DFT results

Crystal & Space group & Case & Method & Result & expt. \\
\hline
TaO2 & I41/amd & - & GGA-PBEsol & mean atomic volume 11.6 Å^3/atom & TaO2 (I41/a): volume 11.31 Å³/atom (diffraction) \\
MgNbNi$_2$ & Fm$\bar{3}$m & - & HSE & formation energy per atom -0.08 eV/atom & - \\
antifluorite Mg$_2$C & - & - & GGA-PBEsol & mean atomic volume 13.3 Å^3/atom & - \\
Ag1 F3 Mn1 & Pm$\bar{3}$m, #221 & at the lattice parameters of AgZnF$_{3}$ & GGA-PBEsol & net magnetization 0.95 μ_B/atom & - \\